First-principles data

Crystal  Space group  System  Functional  Remark  Result  experimental value
Y$_2$O$_2$Te  I4/mmm  -  BLYP  -  calculated E$_{gap}$ 1.3 eV  -
LaTiTaO$_6$  P$\bar{3}$1c  -0.5% biaxial strain parallel to (0001)  hybrid DFT (HSE06)  -  calculated E$_{gap}$ 5.2 eV  -
Ti$_2$VB$_2$  P4/mbm  -  DFT (r2SCAN)  -  electronic density of states near the Fermi level (within about 0.2 eV) 0.889 states/eV per atom  -
Ba$_2$CaMgN$_8$  C2  -  PET-OMat-S (machine-learned potential)  doubtful: the cell and its end members may not have kept one structure  mixing enthalpy with respect to C2 BaCaN$_4$ and C2 BaMgN$_4$ 25.07 meV atom⁻¹  -
TaNb4  R-3m  -  DFT (PBEsol)  -  calculated E$_{gap}$ 0.0 eV  -
SrPb$_2$O$_2$I$_2$  C2/m  -  rVV10  -  lowest zone-center optical phonon frequency (negative if imaginary) 40.30 cm⁻¹  -
AgGa2AsSe2  I-4m2  -  GW (G0W0@HSE06)  -  calculated E$_{gap}$ 1.2 eV  -
FeIr$_3$  P6$_3$/mmc  -  DFT-LDA  not the ground state  electronic density of states near the Fermi level (within about 0.4 eV) 1.215 states/eV per atom; spin polarization near the Fermi level 33.65 %; maximum atom-resolved spin moment 2.420 Bohr magnetons  -
HfMo$_5$Ga$_2$  P$\bar{4}$m2  in the HfCr$_5$Ga$_2$ lattice  hybrid DFT (HSE06)  doubtful  electronic density of states near the Fermi level (within about 0.2 eV) 0.381 states/eV per atom  -
Sr2SnO4  P21/m  at 4 GPa  DD-PBE0+SOC  -  calculated E$_{gap}$ 5.5 eV  Sr2SnO4 (Cmce) at ambient pressure: optical gap 4.6 eV (roughly, at an unstated temperature, by optical absorption)
Cd2Zn2SeTe3  P-4m2  -  MACE-MPA-0 (machine-learned potential)  without LO-TO splitting  maximum zone-center phonon frequency (no LO-TO splitting) 190 cm⁻¹  -
Zr2GeN  P63/mmc  -  DFT (r2SCAN)  -  heat of formation -1.3 eV atom⁻¹  -
Zn2HgAsI3  Pm  +2.4% biaxial strain in the (010) plane, other dimensions held  hybrid DFT (HSE06)  -  calculated E$_{gap}$ 1.6 eV  -
GeO$_2$  Pa$\bar{3}$  -  SCAN+rVV10  -  calculated direct gap E$_g$,dir 1.805 eV  GeO2 (rutile, P42/mnm): band gap 4.68 eV (10 K, optical absorption)
LaSbO$_4$  Cmmm  -  DFT (PBEsol)  doubtful  static relative permittivity 17  -
K$_2$CaSnS$_4$  P2/m  -  DFT (PBEsol)  -  bulk modulus B$_0$ 41 GPa  -